PET-MAD-S 1.6 (machine-learned potential) predicts that cubic W3Nb [Pm-3m, no. 221] has a V/N of 17 Å^3/atom.
Experimentally, CdF2 (Fm-3m) has a volume of 13.03 Å³/atom (diffraction). AM05 gives fluorite CdF2 a V/N of 13 Å^3/atom.
In experiments on CdTe (F-43m), the band gap is 1.5 eV (bulk). revTPSS predicts that cubic CdTe has a calculated E_gap of 0.9 eV.
DFT-PBEsol gives AlBNAs [R3m] (at 2 GPa) a lowest optical phonon frequency at Γ (imaginary shown as negative) of 150.0 cm⁻¹, an orientation-averaged phonon thermal conductivity at room temperature of 151.5 W/m·K, a κ_ph(300 K) perpendicular to the c axis of 177.6 W/m·K, a κ_L along the c axis at room temperature of 99.32 W/m·K and a mean κ_lat of the monoisotopic crystal at room temperature of 152.9 W/m·K.
MACE-MPA-0 (machine-learned potential) gives tetragonal TiTaNb2 [P4mm, no. 99] a lowest optical phonon frequency at Γ (imaginary shown as negative) of 91.89 cm⁻¹.
PET-OMAD-S (machine-learned potential) predicts that ZrWAlC [P-6m2] (remark: without LO-TO splitting) has a highest Γ-point phonon frequency of 644 cm⁻¹.
As measured, Ca2ZnN2 (I4/mmm) has a smallest direct gap of 1.9 eV (crystalline Ca2ZnN2, powder). HSE06@PBE gives tetragonal Ca2ZnN2 [I4/mmm, no. 139] a calculated lowest direct band-gap energy E_dir of 2.026 eV.
As measured, Si (diamond, Fd-3m) at ambient pressure has a smallest direct gap of 3.3 eV (300 K). GW (G0W0 from PBE) gives diamond cubic Si (at 6 GPa) a calculated lowest direct band-gap energy E_dir of 3.207 eV.
HSE06@PBE gives tetragonal Mg2HgSSe2 [I-4m2, no. 119] a calculated E_gap of 2.0 eV.
When Pt2Si (I4/mmm) at ambient pressure is measured, the volume is 15.49 Å³/atom (diffraction). DFT-PBE predicts that Pt2Si [I4/mmm] (at 6 GPa) has a V/N of 16 Å^3/atom.
DFT-PBEsol predicts that tetragonal MgZn2O3 [I-4m2, no. 119] (+4.5% uniaxial strain along [001]) has a strain averaged over the two transverse directions of -1.852 %.
DFT-PBEsol gives MgZnSe2 [P3m1] (+2% biaxial strain in the (0001) plane) a V/N of 25 Å^3/atom.
DFT-PBEsol gives tetragonal TaMoW2 [P4/mmm, no. 123] a room-temperature resistivity of 4 μΩ·cm.
optB88-vdW predicts that tetragonal GaBP2 [P-4m2, no. 115] (-1.5% biaxial strain in the (001) plane, other dimensions held) has a calculated E_gap of 0.3 eV.
PET-OMAD-S (machine-learned potential) gives trigonal SbAlP2 [P3m1, no. 156] (remark: without LO-TO splitting) a highest Γ-point phonon frequency of 469 cm⁻¹.
DFT-PBEsol gives trigonal Al3NP2 [P3m1, no. 156] (+0.8% biaxial strain in the (11-20) plane) a V/N of 17 Å^3/atom.